DFT results

Within HSE06@PBE, a freestanding sheet of ordered W0.75Mo0.25S2 (-2% uniaxial strain in its plane, at right angles to a shortest lattice vector) is found to have a calculated electronic band gap of 2.40 eV. Within r2SCAN meta-GGA, orthorhombic ordered Sn0.5Ge0.5S1.5Se0.5 [Ima2, #46] is found to have an average electron effective mass of 0.41 m0. Ge2CO6 [C2] (on the lattice of Si2CO6) was studied in HSEsol, where its calculated E_g^dir equals 5.944 eV. Within HSE03, orthorhombic tin(II) oxide [Pmn21, #31] (-3% biaxial strain in the (010) plane) is found to have a calculated E_g^dir of 2.334 eV. Experiment gives unstrained SnO (P4/nmm) a smallest direct gap of 2.27 eV. Within DFT (PBE), orthorhombic RuAl2N3 [Pmmn, #59] is found to have a calculated electronic band gap of 0.00 eV. Within rev-vdW-DF2, rhombohedral rhenium ditelluride [R3m, #160] is found to have a mass per unit volume of 9.392 g/cm³, a mean nearest-neighbour distance of 2.702 angstrom, a lattice parameter a of 3.699 angstrom, a c-axis length of 19.75 angstrom and an average distance from the Re site to its 6 nearest neighbors of 2.702 angstrom. In the lab, ReTe2 (orthorhombic, Pbca) shows a density of 9.712 g/cm³ (X-ray density). orthorhombic GaAl2Bi3 [Imm2, #44] was studied in DFT (PBEsol), where its minimum optical phonon frequency ω_min at the Γ point (imaginary modes negative) equals 37.94 cm⁻¹. orthorhombic magnesium silicon nitride [Pna21, #33] (-1% biaxial strain in the (010) plane) was studied in DFT (PBEsol), where its average electron effective mass equals 0.36 m0. orthorhombic perovskite barium metatitanate (-2.4% biaxial strain in the (001) plane, other dimensions held) was studied in PET-MAD-S 1.6 (machine-learned potential), where its energy difference ΔE with respect to the unstrained lattice equals 17.58 meV atom⁻¹ and its mean biaxial stress (tension positive) equals -9.632 GPa. monoclinic Ge2SiN4 [P21/m, #11] (-0.8% biaxial strain in the (010) plane) was studied in DFT (PBE), where its lattice parameter a equals 7.905 angstrom, its lattice parameter b equals 3.069 angstrom, its c-axis length equals 7.935 angstrom, its mass per unit volume equals 4.549 g/cm³, its mean nearest-neighbour distance equals 1.789 angstrom and its shortest Ge–X distance (X in the first shell) equals 1.844 angstrom. Within DFT (PBEsol), monoclinic PtNi3SiGe3 [Pm, #6] is found to have a formation energy from the elements of -0.46 eV per atom. Within r2SCAN meta-GGA, monoclinic ordered Si0.125Ge0.875 [Cm, #8] (-2% biaxial strain in the (010) plane) is found to have a lattice parameter a of 14.52 angstrom, a lattice parameter b of 4.007 angstrom, a c-axis length of 6.741 angstrom, a mass per unit volume of 5.128 g/cm³, a mean nearest-neighbour distance of 2.398 angstrom and a shortest Ge–X distance (X in the first shell) of 2.374 angstrom. Within DFT (PBEsol), YBa2Cu3O7 [Pmmm] (+0.5% biaxial strain in the (001) plane) is found to have a V/N of 13.0 Å³ per atom. When unstrained YBa2Cu3O7 (Pmmm) is measured, the volume is 13.24 Å³/atom (diffraction). orthorhombic ordered In0.75Al0.25P [Pmm2, #25] (on the lattice of In3AlAs4) was studied in PBE0@PBE, where its calculated E_g^dir equals 1.843 eV. In experiments on In0.75Al0.25P (alloy, P63mc), the band gap is 2.05 eV (nanostructure, 300 K, cathodoluminescence). tetragonal Ca2BiNbO6 [P4/mmm, #123] was studied in DFT (PBEsol), where its mass per unit volume equals 5.414 g/cm³, its mean nearest-neighbour distance equals 2.201 angstrom, its lattice parameter a equals 4.195 angstrom, its c-axis length equals 8.331 angstrom and its average distance from the Ca site to its 12 nearest neighbors equals 2.960 angstrom. Na2Li6CrO6 [P63cm] was studied in PBE+U, where its max. atomic spin moment m_s equals 1.960 μB. Within MACE-MPA-0 (machine-learned potential), chalcopyrite silver gallium disulfide [I-42d, #122] is found to have a formation energy from the elements of -0.53 eV per atom. In experiments on AgGaS2 (I-42d), the formation enthalpy is -302.8 kJ/mol (298 K, EMF). half-Heusler ZrCoSb [F-43m] was studied in DFT (PBEsol), where its harmonic average of the effective mass of holes over crystal directions equals 1.225 m0. Ba2HgH6 [I4/mmm] was studied in r2SCAN meta-GGA, where its harmonic average of the effective mass of holes over crystal directions equals 0.273 m0. tetragonal SbAl [I41/amd, #141] was studied in SevenNet-l3i5 (machine-learned potential) (remark: doubtful: it relaxed to a cell whose proportions differ from the given one's by over 8%), where its V/N equals 22.6 Å³ per atom. Experiment gives SbAl (F-43m) a volume of 28.86 Å³/atom (diffraction). Within DFT (PBE), tetragonal Pb4SnSe5 [I4/mmm, #139] (-2% biaxial strain in the (001) plane) is found to have a V/N of 28.6 Å³ per atom. Within DFT-LDA, trigonal RuRhCo2 [P3m1, #156] (+1.5% biaxial strain in the (0001) plane) is found to have a total magnetic moment per atom of 0.68 Bohr magnetons per atom. monoclinic ordered CuIn0.25Ga0.75O2 [C2/m, #12] was studied in MACE-MPA-0 (machine-learned potential), where its minimum optical phonon frequency ω_min at the Γ point (imaginary modes negative) equals 43.87 cm⁻¹. Within vdW-DF-cx, rhombohedral zirconium(I) bromide [R-3m, #166] (remark: doubtful) is found to have a density of states N(E) averaged over approximately E_F ± 0.2 eV of 0.194 states/eV per atom.